Calculated properties

monoclinic plumbic oxide (PbO₂) [C2/m] was studied in SevenNet-0 (machine-learned potential), where its lowest zone-center optical phonon frequency (negative if imaginary) equals 66.26 cm-1.
Within DFT-HSE06, monoclinic Ti₅Cd [P2/m] is found to have an electronic density of states near the Fermi level (within about 0.4 eV) of 0.854 states/eV per atom and a max. Γ phonon freq. (computed cell) of 283.7 cm-1.
As measured, Na2O (Fm-3m) has a volume of 14.25 Å³/atom (diffraction). Na2O [P42/mnm] was studied in DFT-r2SCAN, where its volume per atom equals 16.3 A^3/atom.
triclinic In₂AlGaSe₆ [P1] was studied in DFT-r2SCAN (remark: without LO-TO splitting), where its highest-frequency Γ mode without LO–TO splitting equals 392 cm-1.
Within DFT-PBEsol, tetragonal MgGa₂SiSb₄ [I4̄2m] is found to have a volume per atom of 29.3 A^3/atom.
Within DFT-HSE06, tetragonal Cu₄Sn [I4/m] ((001) plane strained biaxially by -0.8%) is found to have a calculated electronic band gap of 0.00 eV.
When CdS (F-43m) is measured, the volume is 24.81 Å³/atom (diffraction). Within r2SCAN+rVV10, zinc-blende cadmium monosulfide [F4̄3m] is found to have a volume per atom of 25.0 A^3/atom.
cubic RaSnO₃ [Pm3̄m] was studied in DFT-PBEsol, where its formation energy from the elements equals -2.21 eV atom⁻¹.
TaIrSi [F-43m] was studied in DFT-HSE06, where its lowest zone-center optical phonon frequency (negative if imaginary) equals 204.8 cm-1.
RbNaZnF6 [P312] was studied in DFT-HSE06, where its volume per atom equals 18.1 A^3/atom.
MgLa2SnO6 [R-3] (+2.4% uniaxial strain along [0001], other dimensions held) was studied in HISS, where its calculated electronic band gap equals 7.08 eV.
tetragonal Cs₂NaTaTe₄ [I4̄2m] was studied in DFT-r2SCAN, where its harmonic average of the effective mass of holes over crystal directions equals 0.919 m0 and its max. Γ phonon freq. (computed cell) equals 214.4 cm-1.
Within LAK, tetragonal Pd₂AuZn₃ [P4/mmm] (external pressure of 10 GPa) is found to have a volume per atom of 14.5 A^3/atom.
Within MACE-MPA-0 (machine-learned potential), monoclinic Zn₂VO₄ [C2/m] is found to have a bulk modulus of 137 GPa.
Cd2Zn2STe3 [Pm] was studied in DFT-HSE06, where its calculated direct gap Eg,dir equals 0.890 eV.
rhombohedral rubidium niobate (RbNbO₃) [R3m] (cell parameters taken from KNbO₃) was studied in r2SCAN0, where its calculated electronic band gap equals 4.75 eV.